DFT results

* Ca₂IrAgC [#123]: vdW-DF-cx (remark: without LO-TO splitting) highest zone-center phonon frequency 844 cm⁻¹
* Au4Si [I-42m], -4.5% uniaxial strain along [110]: DFT-PBEsol (remark: without LO-TO splitting) highest zone-center phonon frequency 337 cm⁻¹
* Sr₂CaTe₃ [#164]: MACE-MPA-0 (machine-learned potential) (remark: without LO-TO splitting) highest zone-center phonon frequency 189 cm⁻¹
* cubic perovskite CaZrO₃: DFT-r2SCAN (remark: without LO-TO splitting) highest zone-center phonon frequency 609 cm⁻¹
* ZrGeO₄ [#88], biaxial ε∥ = -0.8%, (100) plane: DFT-r2SCAN (remark: without LO-TO splitting) highest zone-center phonon frequency 802 cm⁻¹ [experiment: unstrained ZrGeO4 (I41/a): highest zone-centre phonon 802 cm⁻¹ (powder, Raman spectroscopy)]
* Mo₈CrW [#2]: PET-OMat-S (machine-learned potential) (remark: without LO-TO splitting) highest zone-center phonon frequency 259 cm⁻¹
* KMg₄Sb₃ [#166]: DFT-PBEsol (remark: without LO-TO splitting) highest zone-center phonon frequency 303 cm⁻¹
* PbCO2Cl [C2/m]: DFT-PBEsol (remark: without LO-TO splitting) highest zone-center phonon frequency 1626 cm⁻¹
* SrCu₂Zn [#166]: DFT-PBEsol (remark: without LO-TO splitting) highest zone-center phonon frequency 225 cm⁻¹
* Ta3Nb2W [Cmmm]: DFT-r2SCAN (remark: without LO-TO splitting) highest zone-center phonon frequency 208 cm⁻¹
* Si5GeSn4 [R3m], at 4 GPa: DFT-PBEsol (remark: without LO-TO splitting) highest zone-center phonon frequency 479 cm⁻¹
* Ti₂Si [#140]: DFT-r2SCAN (remark: without LO-TO splitting) highest zone-center phonon frequency 453 cm⁻¹